{"formula": "In5N2P3", "sg": "Cm", "case": "-3% biaxial strain in the (11-20) plane", "xc": "TPSS", "density of states N(E) averaged over approximately E_F ± 0.2 eV [states/eV per atom]": 0.066}
{"formula": "Pb", "sg": "Im-3m", "xc": "r²SCAN+D3(BJ)", "density of states N(E) averaged over approximately E_F ± 0.2 eV [states/eV per atom]": 0.559, "average v_F [10⁵ m/s]": 13.92}
{"formula": "Pt₂TiSi", "sg": "Pmc2₁, no. 26", "xc": "DFT-PBE", "density of states N(E) averaged over approximately E_F ± 0.2 eV [states/eV per atom]": 0.591}
{"formula": "In₂AuGaP₄", "sg": "Pmm2, no. 25", "xc": "DFT-PBEsol", "density of states N(E) averaged over approximately E_F ± 0.2 eV [states/eV per atom]": 0.368}
{"formula": "Sn₂Pb₃CGe₄", "sg": "R3m, no. 160", "xc": "DFT (r2SCAN)", "density of states N(E) averaged over approximately E_F ± 0.2 eV [states/eV per atom]": 0.159}
{"formula": "TiRe", "sg": "Cmmm, no. 65", "xc": "PBEsol+SOC", "density of states N(E) averaged over approximately E_F ± 0.2 eV [states/eV per atom]": 0.944, "average v_F [10⁵ m/s]": 4.554}
{"formula": "SrGa₂In₂", "sg": "Imm2, no. 44", "case": "-1.6% biaxial strain in the (010) plane", "xc": "r²SCAN+D3(BJ)", "density of states N(E) averaged over approximately E_F ± 0.2 eV [states/eV per atom]": 0.279}
{"formula": "η2-AlCu", "sg": "C2/m", "case": "+2.4% biaxial strain in the (100) plane", "xc": "AM05", "density of states N(E) averaged over approximately E_F ± 0.2 eV [states/eV per atom]": 0.221}
{"formula": "Ni₄Cd₃Ge₃", "sg": "P2/m, no. 10", "case": "at 20 GPa", "xc": "DFT (r2SCAN)", "density of states N(E) averaged over approximately E_F ± 0.2 eV [states/eV per atom]": 0.289}
{"formula": "RhPd", "sg": "P4/mmm, no. 123", "case": "-3.6% uniaxial strain along [110]", "xc": "SCAN", "density of states N(E) averaged over approximately E_F ± 0.2 eV [states/eV per atom]": 1.707, "average v_F [10⁵ m/s]": 3.622, "energy difference ΔE with respect to the unstrained lattice [meV/atom]": 11.76, "σ (uniaxial, tension positive) [GPa]": -6.588}
{"formula": "Ti₃MoN₄", "sg": "Cmmm, no. 65", "xc": "DFT-PBEsol", "density of states N(E) averaged over approximately E_F ± 0.2 eV [states/eV per atom]": 0.422}
{"formula": "CrCuSeTe", "sg": "P3m1", "xc": "DFT-PBEsol", "density of states N(E) averaged over approximately E_F ± 0.2 eV [states/eV per atom]": 0.269, "average v_F [10⁵ m/s]": 3.368, "spin polarisation near the Fermi level [%]": 66.37, "maximum local spin moment [μ_B]": 2.927}
{"formula": "TiMoN", "sg": "I4̄m2, no. 119", "case": "-1.6% biaxial strain in the (001) plane", "xc": "DFT (LDA)", "density of states N(E) averaged over approximately E_F ± 0.2 eV [states/eV per atom]": 0.501}
{"formula": "Hf₂TiC₃", "sg": "I4/mmm, no. 139", "xc": "WC", "density of states N(E) averaged over approximately E_F ± 0.2 eV [states/eV per atom]": 0.139}
{"formula": "Th", "sg": "Fm3̄m, no. 225", "case": "started as fcc", "xc": "DFT (r2SCAN)", "density of states N(E) averaged over approximately E_F ± 0.2 eV [states/eV per atom]": 1.238, "average v_F [10⁵ m/s]": 6.680, "VRH shear modulus G [GPa]": 37.81, "Young's modulus (Voigt–Reuss–Hill average) [GPa]": 91.02, "elastic stiffness c11 [GPa]": 78.76, "elastic stiffness c12 [GPa]": 37.39, "experiment": "shear modulus 28 GPa (fcc), Young's modulus 78.3 GPa (polycrystal, 298 K), C11 77 GPa (single crystal, 298 K), C12 48.9 GPa (single crystal, 298 K, adiabatic)"}
{"formula": "EuScAl₈", "sg": "C2/m, no. 12", "xc": "DFT (LDA)", "density of states N(E) averaged over approximately E_F ± 0.2 eV [states/eV per atom]": 0.533, "spin polarisation near the Fermi level [%]": 15.35, "maximum local spin moment [μ_B]": 6.515}
{"formula": "ordered Zr₀.₅Ti₀.₅Si", "sg": "Pmmm, no. 47", "xc": "SCAN", "density of states N(E) averaged over approximately E_F ± 0.2 eV [states/eV per atom]": 0.460, "average v_F [10⁵ m/s]": 4.734}
{"formula": "Cr₆RuIrN₂", "sg": "P4/mmm, no. 123", "xc": "DFT (r2SCAN)", "density of states N(E) averaged over approximately E_F ± 0.2 eV [states/eV per atom]": 1.216}
{"formula": "CdSnSe₂", "sg": "P6̄m2, no. 187", "case": "at 6 GPa", "xc": "DFT (r2SCAN)", "density of states N(E) averaged over approximately E_F ± 0.2 eV [states/eV per atom]": 0.446}
{"formula": "Al₄PN₂Sb", "sg": "Pmm2, no. 25", "xc": "DFT-PBEsol", "density of states N(E) averaged over approximately E_F ± 0.2 eV [states/eV per atom]": 0.144}
{"formula": "TaSi3C4", "sg": "Cm", "case": "on the lattice of GeSi3C4", "xc": "GFN1-xTB (tight binding)", "density of states N(E) averaged over approximately E_F ± 0.2 eV [states/eV per atom]": 0.543}
{"formula": "K₂ZrMoO₆", "sg": "P4/mmm, no. 123", "xc": "SCAN", "density of states N(E) averaged over approximately E_F ± 0.2 eV [states/eV per atom]": 0.105}
{"formula": "Ir2Co5Ni", "sg": "C2/m", "case": "-1.6% uniaxial strain along [100]", "xc": "DFT-PBEsol", "density of states N(E) averaged over approximately E_F ± 0.2 eV [states/eV per atom]": 1.268, "spin polarisation near the Fermi level [%]": -27.49, "maximum local spin moment [μ_B]": 1.744, "energy difference ΔE with respect to the unstrained lattice [meV/atom]": 3.596, "σ (uniaxial, tension positive) [GPa]": -6.287}
{"formula": "fluorite-type CuAl2", "sg": "Fm-3m", "xc": "DFT-PBEsol", "density of states N(E) averaged over approximately E_F ± 0.2 eV [states/eV per atom]": 0.281, "average v_F [10⁵ m/s]": 11.44, "VRH shear modulus G [GPa]": 59.03, "Young's modulus (Voigt–Reuss–Hill average) [GPa]": 148.8, "elastic stiffness c11 [GPa]": 170.9, "elastic stiffness c12 [GPa]": 69.94, "experiment": "CuAl2 (I4/mcm): shear modulus 41.4 GPa (4.2 K, ultrasonic pulse-echo); CuAl2 (body-centred tetragonal, I4/mcm): Young's modulus 105 GPa"}